DFT results

According to rev-vdW-DF2, hexagonal NbWSe4 in P-6m2 (ε_biax = +3.6% in the (0001) plane) has a volume per atom of 23.0 Å³/atom.
At the DFT-PBE level, zinc-blende AlP in F-43m shows a volume per atom of 20.9 Å³/atom.
According to rigid-ion Morse (force field), BaSrZr2O6 in Pmm2 (+0.75% biaxial strain in the (001) plane) (remark: doubtful) has a volume per atom of 14.8 Å³/atom.
At the DFT-PBE level, tetragonal ordered CdSe0.25Te0.75 in I-42m shows a volume per atom of 34.7 Å³/atom.
According to TPSS, orthorhombic ordered SnS0.8Se0.2 in Immm (ε_biax = +2% in the (001) plane) has a volume per atom of 25.8 Å³/atom.
According to PET-OMat-S (machine-learned potential), monoclinic ScGaAl2O6 in Cm has a volume per atom of 11.0 Å³/atom.
At the MACE-MPA-0 (machine-learned potential) level, AuCuAl4 in I422 (-1% uniaxial strain along [001]) shows a volume per atom of 16.3 Å³/atom.
According to PET-MAD-S 1.6 (machine-learned potential), monoclinic InCu3O2 in P2 (+1.2% [100] uniaxial strain) has a volume per atom of 15.2 Å³/atom.
At the DFT-PBE level, rhombohedral Cr6AuGe4 in R-3m shows a volume per atom of 13.9 Å³/atom.
According to rev-vdW-DF2, MoSe2 in P-3m1 has a volume per atom of 20.4 Å³/atom.
According to GFN1-xTB (tight binding), rhombohedral boron nitride has a volume per atom of 9.2 Å³/atom. As measured, BN (F-43m) has a volume of 5.91 Å³/atom (diffraction).
At the EAM (force field) level, orthorhombic FePtNi6 in Cmcm (ε_biax = -0.75% in the (010) plane) shows a volume per atom of 11.0 Å³/atom.
According to optB88-vdW, hexagonal antiperovskite NaBa3N has a volume per atom of 39.9 Å³/atom.
According to DFT (LDA), IrCu6Al in R-3m has a volume per atom of 11.8 Å³/atom.
According to rVV10, trigonal W2MoN3 in P3m1 has a volume per atom of 12.1 Å³/atom.
At the vdW-DF level, Mo4SSe7 in Cm (at 1 GPa) shows a volume per atom of 22.2 Å³/atom.
According to DFT (LDA), PbRu3O8 in Cmmm (-1% biaxial strain in the (001) plane) has a volume per atom of 10.9 Å³/atom.
According to DFT-PBEsol, tetragonal Li2PdH4 in I4/mmm has a volume per atom of 9.1 Å³/atom.
According to DFT-PBEsol, Sr2HfPbO6 in I4/m has a volume per atom of 14.0 Å³/atom.
At the PET-OMat-S (machine-learned potential) level, Cd2OTe in P3m1 (at 4 GPa) shows a volume per atom of 23.6 Å³/atom.
According to DFT-PBE, trigonal GaAl2P2Sb in P3m1 has a volume per atom of 23.9 Å³/atom.
According to PET-OMat-S (machine-learned potential), 3C-silicon carbide in F-43m (ε_biax = +1% in the (111) plane) has a volume per atom of 10.7 Å³/atom. In the lab, unstrained SiC (F-43m) shows a volume of 10.35 Å³/atom (diffraction).
At the optB88-vdW level, tetragonal Li2PbNAs in P4/mmm (ε_biax = -1% in the (001) plane) shows a volume per atom of 16.8 Å³/atom.
At the DFT-r2SCAN level, rhombohedral bismuth ferrite in R3c (+1% [0001] uniaxial strain) (remark: not the ground state) shows a volume per atom of 12.7 Å³/atom. Experiment gives unstrained BiFeO3 (R3c) a volume of 12.48 Å³/atom (diffraction).
At the SevenNet-l3i5 (machine-learned potential) level, ScCu2AlO4 in C2/m (+1% biaxial strain in the (001) plane) shows a volume per atom of 11.8 Å³/atom.
According to DFT-PBEsol, monoclinic ordered Hf0.5Zr0.5O2 in Pc (ε_biax = +1% in the (010) plane) has a volume per atom of 11.2 Å³/atom.
At the DFT-PBEsol level, rhombohedral Sn2Si3CGe4 in R3m (ε_biax = -1.5% in the (0001) plane) shows a volume per atom of 21.2 Å³/atom.
According to PET-MAD-S 1.6+D3(BJ) (machine-learned potential), trigonal ordered CaCl1.5Br0.5 in P3m1 has a volume per atom of 28.6 Å³/atom.
According to DFT-r2SCAN, hexagonal NaSnN in P63mc has a volume per atom of 17.4 Å³/atom. Measurements on it find a volume of 17.44 Å³/atom (220 K, diffraction).
According to DFT-PBE, tetragonal Sr4Bi2O in I4/mmm has a volume per atom of 32.3 Å³/atom.
At the PET-OMat-S+D3(BJ) (machine-learned potential) level, monoclinic Ga2Al5As7 in C2 (ε_biax = -1.5% in the (100) plane) shows a volume per atom of 22.4 Å³/atom.
According to PBE+D3, γ-CuI in F-43m (at 4 GPa) has a volume per atom of 26.1 Å³/atom. When CuI (F-43m) at ambient pressure is measured, the volume is 29.08 Å³/atom (diffraction).